Computed values

PBE0@PBE run on HgTeWO6 in P-421m finished: computed lowest direct band-gap energy E_dir = 4.817 eV
PBEsol+D4 run on In2Zn3S6 in P3m1 finished: computed lowest direct band-gap energy E_dir = 0.211 eV; vs experiment: band gap = 2.8 eV (optical absorption)
GW (G0W0@LDA) run on LiSbTe2 in P-3m1, under uniaxial strain of -3% in the [0001] direction finished: computed lowest direct band-gap energy E_dir = 0.912 eV
HSE06@PBE run on AlGaO3 in R3c, +1.6% (0001) biaxial strain, out-of-plane dimension fixed finished: computed lowest direct band-gap energy E_dir = 4.985 eV; vs experiment: AlGaO3 (alloy, R-3c): band gap = 6.45 eV (film, XPS energy-loss onset)
DFT-HSE06 run on SnHf2GeO8 in Immm, (001) plane strained biaxially by -0.8% finished: computed lowest direct band-gap energy E_dir = 3.610 eV
PBE0 run on ZnMg3S3Se in Pm finished: computed lowest direct band-gap energy E_dir = 4.450 eV
DFT-PBE run on BiNaS2 in R-3m, (0001) plane strained biaxially by +0.75% finished: computed lowest direct band-gap energy E_dir = 1.573 eV; vs experiment: BiNaS2 (alloy, Fm-3m): band gap = 1.4 eV (nanostructure, optical absorption)
DFT-PBEsol run on GaAlInScO6 in R3, (0001) plane strained biaxially by -2.25% finished: computed lowest direct band-gap energy E_dir = 3.257 eV
DFT-r2SCAN run on ZnMgSi2As4 in I-4, under uniaxial strain of -3.6% in the [110] direction finished: computed lowest direct band-gap energy E_dir = 1.426 eV
DFT-HSE06 run on hexagonal La2O3 in P-3m1, -4.5% biaxial strain in the (11-20) plane finished: computed lowest direct band-gap energy E_dir = 5.390 eV; vs experiment: La2O3 (C-form, Ia-3): optical gap = 5.6 eV (film, onset of strong absorption, UV absorption edge)
HSE06@PBE run on wurtzite MgSe in P63mc finished: computed lowest direct band-gap energy E_dir = 3.577 eV; vs experiment: MgSe (zinc blende, F-43m): band gap = 4.05 eV (300 K)
mBJ run on alpha-quartz-type GaAsO4 in P3121, +1.6% biaxial strain in the (10-10) plane finished: computed lowest direct band-gap energy E_dir = 5.767 eV
HSE06@PBE run on Zn2SiO4 in I-42d, -3% biaxial strain in the (001) plane finished: computed lowest direct band-gap energy E_dir = 4.610 eV; vs experiment: unstrained Zn2SiO4 (willemite, R-3): band gap = 5.4 eV
PBE0 run on YCs3Br6 in Fm-3m finished: computed lowest direct band-gap energy E_dir = 5.952 eV
DFT-PBE run on zinc blende GaAs in F-43m, +2% (110) biaxial strain, out-of-plane dimension fixed (remark: doubtful: the gap is so narrow that the bands may be crossed or inverted) finished: computed lowest direct band-gap energy E_dir = 0.110 eV; vs experiment: unstrained GaAs (cubic, F-43m): band gap = 1.35 eV
DFT-PBEsol run on SnScSbS4, isolated sheet finished: computed lowest direct band-gap energy E_dir = 0.995 eV
HSE06@PBE run on CO2 in Fd-3m finished: computed lowest direct band-gap energy E_dir = 5.889 eV
DFT-PBEsol run on Hg2BrI in I4mm finished: computed lowest direct band-gap energy E_dir = 2.137 eV
HSE06@PBE run on MgI2O6 in P21 finished: computed lowest direct band-gap energy E_dir = 4.878 eV
DFT-PBEsol run on FeScO3 in R-3, keeping the GaFeO3 lattice finished: computed lowest direct band-gap energy E_dir = 1.027 eV
DFT-PBEsol run on SnCdO2 in I4mm, keeping the CuSnO2 lattice finished: computed lowest direct band-gap energy E_dir = 1.062 eV
HSE06@PBE run on MoSSe in P-3m1 finished: computed lowest direct band-gap energy E_dir = 2.108 eV
DFT-r2SCAN run on AlGa3InP5 in R3m, (0001) plane strained biaxially by +1.5% finished: computed lowest direct band-gap energy E_dir = 1.448 eV
HSE06@PBE run on Ga2MgS2Se2 in C2, (001) plane strained biaxially by +0.75% finished: computed lowest direct band-gap energy E_dir = 3.224 eV